Simulation summary

Formula & Symmetry & System & Method & Remark & V/N [Å³ per atom] & experiment \\
\hline
CaMgAu$_{2}$ & P4/mmm, tetragonal & - & MACE-MPA-0 (machine-learned potential) & - & 21.0 & - \\
BaSrF4 & P4/mmm & - & DFT-r2SCAN & - & 18.1 & - \\
ScNbAl$_{4}$ & F$\bar{4}$3m, cubic & - & DFT-r2SCAN & - & 16.7 & - \\
Be2PN3 & Cmc21 & at 5 GPa & AM05 & - & 7.6 & - \\
GeBi$_{4}$Te$_{7}$ & P$\bar{3}$m1, trigonal & -0.8% uniaxial strain along [11-20] & optB86b-vdW & - & 33.2 & - \\
Ti$_{5}$S$_{2}$Se$_{6}$Te$_{2}$ & P3m1, trigonal & -1% biaxial strain in the (0001) plane & r2SCAN+rVV10 & - & 22.3 & - \\
HgO & P3221 & - & PET-MAD-S 1.6+D3(BJ) (machine-learned potential) & - & 16.1 & HgO (Imm2): volume 16.13 Å³/atom (diffraction) \\
In2AuSn2 & P3m1 & - & DFT-HSE06 & - & 26.4 & - \\
Sb$_{2}$Se$_{2}$Te & R3m, rhombohedral & +2.4% uniaxial strain along [1-100] & rVV10 & - & 30.3 & unstrained Sb2Se2Te (R3m): volume 28.79 Å³/atom (diffraction) \\
Nb$_{4}$AgPd & Cmmm, orthorhombic & - & r2SCAN+SOC & - & 17.1 & - \\
CaMnF$_{6}$ & R$\bar{3}$, rhombohedral & +1% biaxial strain in the (0001) plane & DFT-PBEsol & - & 14.9 & - \\
Ga3AlSbP3 & Pm & - & DFT-r2SCAN & - & 22.3 & - \\
La$_{6}$As$_{3}$P & Cm, monoclinic & - & r2SCAN+SOC & - & 33.6 & - \\
CdZnPb$_{2}$Sb$_{4}$ & I$\bar{4}$, tetragonal & - & DFT-HSE06 & - & 34.8 & - \\
Li2ClBr & P-4m2 & - & DFT-r2SCAN & - & 22.6 & - \\
NiSn2 & Fm-3m & - & DFT-HSE06 & - & 20.1 & - \\
ScZr$_{3}$N & Pm$\bar{3}$m, cubic & - & DFT-r2SCAN & - & 19.1 & - \\
Na$_{2}$Au$_{2}$Ba$_{2}$TeSe$_{3}$ & P1, triclinic & - & DFT-PBEsol & - & 30.3 & - \\
Ga$_{2}$Al$_{2}$N$_{3}$Sb & C2, monoclinic & - & DFT-r2SCAN & - & 14.3 & - \\
Ca$_{4}$Al$_{6}$O$_{13}$ & I$\bar{4}$3m, cubic & - & MACE-MPA-0 (machine-learned potential) & - & 15.3 & volume 15.12 Å³/atom (diffraction) \\
NdOs$_{2}$Al$_{2}$B & P4/mmm, tetragonal & - & PET-OMat-S (machine-learned potential) & - & 16.6 & - \\
delta-AuSn & P63/mmc & -1% uniaxial strain along [0001] & DFT-HSE06 & - & 22.9 & unstrained AuSn (P63/mmc): volume 22.35 Å³/atom (diffraction) \\
AlV$_{3}$O$_{6}$ & R3, rhombohedral & - & HISS & not the ground state & 9.6 & - \\
Te$_{3}$SeO$_{8}$ & C2, monoclinic & at 8 GPa & DFT-HSE06 & - & 12.9 & Te3SeO8 (P-1) at ambient pressure: volume 14.64 Å³/atom (diffraction) \\
ScInN$_{2}$ & I4$_{1}$/amd, tetragonal & +1.5% biaxial strain in the (001) plane & PET-MAD-S 1.6+D3(BJ) (machine-learned potential) & - & 12.0 & - \\
V$_{3}$Si$_{5}$Ge & C2, monoclinic & - & r2SCAN-L & - & 12.9 & - \\
Rb4HgP2 & R-3m & - & MACE-MPA-0 (machine-learned potential) & - & 40.8 & - \\
Rb2KTlI4 & P2/m & - & PET-OMat-S (machine-learned potential) & - & 49.1 & - \\
AlB$_{2}$P$_{2}$As & Imm2, orthorhombic & at 5 GPa & SevenNet-0 (machine-learned potential) & doubtful: it relaxed to a cell whose proportions differ from the given one's by over 8% & 14.2 & - \\
LaNbO$_{4}$ & F$\bar{4}$3m, cubic & - & DFT-PBEsol & - & 35.3 & LaNbO4 (C2/c): volume 13.95 Å³/atom (diffraction) \\
Ag$_{2}$HgSbTe$_{4}$ & I$\bar{4}$2m, tetragonal & - & DFT-HSE06 & - & 34.9 & - \\
Rh4CuAl5 & P-6m2 & - & vdW-DF-C09 & - & 14.0 & - \\